DFT results

* NiB [Cmcm], neutral H interstitial, 24-atom cell, B-rich: PET-OMAD-S (machine-learned potential) defect formation energy 1.25 eV
* CGe<sub>3</sub> [R3m, #160], (11-20)-oriented surface, t<sub>film</sub> = 7.3 Å: PET-OMat-S (machine-learned potential) specific surface energy 0.49 J/m^2
* Br<sub>4</sub>CdFe [C2/m, #12], 2D form, 2 layers thick: DFT-LDA magnetization M 0.67 μB per atom
* ordered Sb<sub>2</sub>Se<sub>1.5</sub>Te<sub>1.5</sub> [C2/m, #12], 2D form, 1 ML: DFT-LDA E<sub>vac</sub> − E<sub>CBM</sub> 4.59 eV
* Cd<sub>2</sub>MgSeTe<sub>2</sub> [P3m1, #156], (11-20)-oriented surface, t<sub>film</sub> = 4.5 Å: HSE06@PBE theoretical direct band gap 2.970 eV
* Hf2TiZr3N4 [Cm]: DFT (PBEsol) DOS within ~0.4 eV of E<sub>F</sub> 0.563 states/eV per atom, ΔE<sub>mix</sub> vs. Cm Hf<sub>3</sub>Zr<sub>3</sub>N<sub>4</sub> and Cm Ti<sub>3</sub>Zr<sub>3</sub>N<sub>4</sub> -11.47 meV/atom
* CaClF [P6<sub>3</sub>/mmc, #194], neutral H interstitial, 24-atom host supercell: RPBE M<sub>tot</sub> per cell 1 μB, largest local magnetic moment (spin contribution) 0.338 μB
* YIn2Ga3N6 [P31m]: DFT (PBEsol) theoretical band gap E<sub>g</sub> 1.04 eV
* LaLu<sub>2</sub>O<sub>6</sub>Y [Pm, #6]: DFT (PBEsol) isotropic aggregate V<sub>S</sub> 2.329 km/s, Debye characteristic temperature from elastic data 327.0 K
* β-sodium tetrathioantimonate, (001)-oriented surface, t<sub>film</sub> = 7.1 Å: DFT-LDA (remark: doubtful: it includes the strain energy of another functional's geometry) specific surface energy 0.40 J/m^2
* Nb<sub>3</sub>Sb [P4<sub>2</sub>/mmc, #131], substitutional vanadium on the Nb site (site 1 of 2), -2.4% biaxial strain in the (001) plane, 1/24 doping: DFT-LDA energy of substitution 0.16 eV
* Heusler Co<sub>2</sub>SnTi: DFT (PBEsol) DOS within ~0.2 eV of E<sub>F</sub> 0.427 states/eV per atom, mean magnitude of the group velocity on the Fermi surface 2.666 10⁵ m/s, spin polarisation near the Fermi level 27.95 %, largest local magnetic moment (spin contribution) 1.011 μB [lab value: ordered moment = 1.03 μB (for Co, Moment per Co)]
* ordered Cd<sub>0.25</sub>Mg<sub>0.5</sub>Zn<sub>0.25</sub>O [Amm2, #38], substitutional In on the Zn site, site fraction 1/4: DFT (PBEsol) theoretical largest spacing between adjacent energy levels near the Fermi level 1.175 eV, theoretical E<sub>LUMO</sub> − E<sub>HOMO</sub> 0.000 eV
* Al<sub>3</sub>As<sub>2</sub>Sb [P3m1, #156], (11-20)-oriented surface, t<sub>film</sub> = 4.1 Å: DFT (PBE) E<sub>vac</sub> − E<sub>VBM</sub> 5.44 eV
* ordered GaSe<sub>0.5</sub>S<sub>0.5</sub> [P3m1, #156], 2D form, 4 layers thick: PBE+D3 theoretical direct band gap 1.442 eV
* Br<sub>4</sub>F<sub>2</sub>Mg<sub>3</sub> [I4/mmm, #139], (100)-oriented surface, t<sub>film</sub> = 15.7 Å: MACE-MPA-0 (machine-learned potential) specific surface energy 0.05 J/m^2
* ilmenite-type LiNbO3 [R-3]: DFT (PBEsol) bulk modulus B 88 GPa [lab value: LiNbO3 (R3c): bulk modulus = 112 GPa]
* LiPbTb [F-43m, #216]: DFT (PBEsol) magnetization M 1.96 μB per atom
* TiNb2TaC4 [P2/m], Hf substituting for Nb (site 1 of 2), 12.5% Hf: RPBE DOS within ~0.4 eV of E<sub>F</sub> 0.324 states/eV per atom
* zinc monoxide (ZnO), (10-10)-oriented surface, t<sub>film</sub> = 11.4 Å: HSE06 hybrid DFT E<sub>vac</sub> − E<sub>CBM</sub> 4.50 eV [lab value: electron affinity = 4.6 eV (single crystal, (10-10) face, sputtered and annealed, extrapolated to time zero after annealing, ARUPS)]
* zirconium(IV) oxide (ZrO<sub>2</sub>) [P4<sub>2</sub>/nmc, #137], substitutional Ta on the Zr site, site fraction 1/8: DFT (PBEsol) M<sub>tot</sub> per cell 0.904 μB, largest local magnetic moment (spin contribution) 0.276 μB
* ordered Sn<sub>0.25</sub>Ge<sub>0.75</sub> [P6<sub>3</sub>mc, #186]: DFT (PBE) DOS within ~0.4 eV of E<sub>F</sub> 0.098 states/eV per atom
* ordered Sn<sub>0.5</sub>Ge<sub>0.5</sub>O<sub>2</sub> [I-4m2, #119], (100)-oriented surface, t<sub>film</sub> = 5.9 Å: r2SCAN meta-GGA mean nearest-neighbour (NN) spacing 1.879 Å, film thickness measured between the outermost atomic centers 5.015 Å, minimum nearest-neighbour distance 1.735 Å
* W2MoS6 [Cm], sheet, 1 layer: PBE+D3(BJ) mean nearest-neighbour (NN) spacing 2.406 Å, distance between the outermost atomic planes 3.149 Å, cell length a 3.159 Å, unit cell dimension b 16.41 Å